Simulation summary

| compound | space group | system | observed | method | remark | result |
|---|---|---|---|---|---|---|
| MoP2O7 | No. 4 | - | MoP2O7 (Pa-3): volume 12.53 Å³/atom (diffraction) | r2SCAN meta-GGA | - | V/N 13.9 Å³ per atom |
| LaRh6Ge4 | P-6m2 | - | - | r2SCAN meta-GGA | - | V/N 15.8 Å³ per atom |
| NaPt2S3 | No. 166 | - | - | r2SCAN+rVV10 | - | calculated density 7.02 g/cc; atomisation energy per atom 4.47 eV/atom |
| Li2Ga2Te3 | No. 12 | - | - | r2SCAN+D4 | - | V/N 26.4 Å³ per atom |
| W2Mo2ReC5 | C2 | no spin | - | DFT (PBE) | - | V/N 10.4 Å³ per atom |
| Rb3In2CrO6 | No. 166 | - | - | r2SCAN meta-GGA | the magnetic order is undecided | maximum local magnetic moment 2.58 μB; magnetisation μ0M 0.20 T; lowest energy among non-FM spin configurations, referenced to FM 0.0 meV per magnetic atom |
| KAgS | No. 187 | - | - | HSEsol | - | calculated VBM–CBM gap 1.12 eV |
| ordered CdTe0.5Se0.5 | No. 122 | - | - | r2SCAN meta-GGA | - | formation energy per atom -0.66 eV/atom |
| LiCo2F7 | No. 15 | - | - | r2SCAN+U | - | maximum local magnetic moment 3.09 μB; magnetisation μ0M 0.00 T; lowest energy among non-FM spin configurations, referenced to FM -80 meV per magnetic atom |
| MgBeTe2 | Pna21 | - | - | r2SCAN meta-GGA | - | V/N 27.8 Å³ per atom |
| Cr3OsO8 | C2/m | - | - | r2SCAN meta-GGA | - | calculated density 6.61 g/cc; atomisation energy per atom 5.39 eV/atom; Fermi-level density of states 0.117 per eV per atom |
| CrCoAs | No. 189 | non-spin-polarized | - | r2SCAN meta-GGA | - | formation energy per atom 0.09 eV/atom |
| Cs2RbMnF6 | No. 128 | - | - | DFT (PBE) | - | magnetic moment 0.40 μB/atom |
| LiMgFeF6 | No. 113 | element: Li | - | r2SCAN+U | - | energy above hull after full Li removal 129 meV/atom |
| Cs2ZnPdF6 | No. 225 | - | - | r2SCAN+rVV10, quasi-harmonic to first order | - | mean linear thermal expansion coefficient at 300 K from r2SCAN 16.4 ×10⁻⁶ K⁻¹; mean linear CTE (300–1000 K, r2SCAN) 17.6 ×10⁻⁶ K⁻¹; r2SCAN Grüneisen parameter γ at 300 K 1.59 |
| BaMgSi | No. 109 | - | - | HSE06 hybrid DFT | - | calculated smallest valence-to-conduction band separation at the same k-point 0.31 eV |